Calculated properties

[r2SCAN] CV2 (P-3m1), +3% uniaxial deformation along [0001], cell otherwise fixed: minimum optical phonon frequency ω_min at the Γ point (imaginary modes negative) = 209.6 cm^-1
[PBEsol] YNi6P4 (P-6m2): elastic tensor component C33 = 309.7 GPa, elastic tensor component C44 = 76.03 GPa, Poisson's ratio (Voigt–Reuss–Hill average) = 0.326, longitudinal wave velocity of the polycrystalline aggregate = 6.431 km/s, speed of sound (shear waves, polycrystal) = 3.268 km/s, θ_D from the mean sound velocity = 476.6 K
[PET-MAD-S 1.6 (machine-learned potential)] YAu2Si2 (I4/mmm), +4.5% shear strain between [110] and [001] (remark: without LO-TO splitting): top zone-centre optical mode = 493 cm^-1
[WC] Sc2Au4ZnGa (P4/mmm): near-Fermi-level density of states (DOS, window half-width ≈ 0.2 eV) = 0.480 states/eV per atom
[PBEsol] NbRuSi (P-6m2), ε_biax = +1% in the (10-10) plane (remark: without LO-TO splitting): top zone-centre optical mode = 374 cm^-1
[HSE06] Ru6TaW (P4/mmm): computed VBM–CBM gap = 0.00 eV
[HSE06] Al3InP4 (P3m1), strained +6.75% in shear between [0001] and [1-100]: computed VBM–CBM gap = 2.06 eV
[r2SCAN] ScAu5 (F-43m), on the lattice of YAu5: minimum optical phonon frequency ω_min at the Γ point (imaginary modes negative) = -37.21 cm^-1
[SevenNet-l3i5 (machine-learned potential)] BiClS2Zn (C2/m): cell volume per atom = 22.2 Å^3/atom
[r2SCAN] dicobalt boride (Co2B) (I4/mcm), ε_biax = +1.6% in the (001) plane: net magnetic moment μ = 0.90 Bohr magnetons per atom; vs experimental value: Co2B (I4/mcm): net moment 0.54 μB/atom (at a low temperature, by magnetometry, on a single crystal)
[GAM] D022 Pd3V, strained +3% in shear between [100] and [001] (remark: doubtful): elastic strain energy = 4.723 meV/atom, shear stress = 3.204 GPa
[PBEsol] Ag4CaP2 (Cmmm), ε_biax = +0.8% in the (001) plane: near-Fermi-level density of states (DOS, window half-width ≈ 0.2 eV) = 0.250 states/eV per atom, elastic strain energy = 0.979 meV/atom, average in-plane normal stress (+ tensile, − compressive) = 1.105 GPa
[PBEsol] OsP4Si4 (P1), +3% uniaxial deformation along [010], cell otherwise fixed: elastic strain energy = 11.59 meV/atom, longitudinal stress in uniaxial tension (+) or compression (−) = 7.236 GPa
[HSE06] GeIn4S2SiTe4 (Amm2), external pressure of 0.5 GPa: computed VBM–CBM gap = 0.00 eV
[N12] AgPt7 (Fm-3m): minimum optical phonon frequency ω_min at the Γ point (imaginary modes negative) = 88.00 cm^-1
[PBEsol] Cu2GeO2 (C2/c) (remark: without LO-TO splitting): top zone-centre optical mode = 584 cm^-1
[PET-OMat-S (machine-learned potential)] C2GeMo4Si (P-6m2) (remark: without LO-TO splitting): top zone-centre optical mode = 568 cm^-1
[PBEsol] WCo3Cu2 (P4/mmm): cell parameter a = 2.632 Å, c = 9.992 Å, ρ = 11.70 g/cm3, nearest-neighbor distance averaged over all atoms = 2.480 Å, mean interatomic distance between copper and its 8 nearest neighbouring atoms = 2.465 Å
[HSE06] Ca3In2O6 (I4/mmm): formation energy per atom = -2.17 eV/atom
[PBEsol] Co2NiSn4 (R-3m), in the unit cell of Co2AgSn4: computed VBM–CBM gap = 0.00 eV
[PBEsol] CuS3ScSn (P21/m): electron effective mass m* = 0.56 m₀
[PBEsol] CsCl-type ruthenium monosilicide, -3.6% axial strain in the [111] direction: near-Fermi-level density of states (DOS, window half-width ≈ 0.2 eV) = 0.093 states/eV per atom, elastic strain energy = 13.52 meV/atom, longitudinal stress in uniaxial tension (+) or compression (−) = -10.54 GPa
[HSEsol] WPtAg (P4/nmm) (remark: without LO-TO splitting): top zone-centre optical mode = 229 cm^-1
[mBEEF] AuLiTe (P63mc): computed VBM–CBM gap = 0.00 eV
[r2SCAN] GeSi7 (Cm): ρ = 2.733 g/cm3, nearest-neighbor distance averaged over all atoms = 2.359 Å, cell parameter a = 12.82 Å, b-axis length = 3.867 Å, c = 6.697 Å, β (conventional cell) = 100.0 degrees
[r2SCAN] TaCoGe (P4/nmm): formation energy per atom = -0.31 eV/atom
[PET-OMAD-S (machine-learned potential)] PdPtSr2 (Fm-3m): cell volume per atom = 23.9 Å^3/atom
[PBEsol] Al9Pt2Sr (P6/mmm): B_0 = 87 GPa
[r2SCAN] A15 tantalum: ρ = 16.19 g/cm3, nearest-neighbor distance averaged over all atoms = 2.726 Å, cell parameter a = 5.295 Å, average distance from the Ta site to its first coordination shell = 3.051 Å; vs experimental value: a = 5.295 Å (A15 (beta-W type), 293 K, powder X-ray diffraction); Ta (Im-3m): density 16600 kg/m³ (at STP)
[r2SCAN+SOC] AuBa2P (Fm-3m): cell volume per atom = 30.6 Å^3/atom
[PBEsol] Mg4Se5Zn (I-4m2): B_0 = 50 GPa
[PBEsol] NSbTi2 (P63/mmc): cell volume per atom = 14.2 Å^3/atom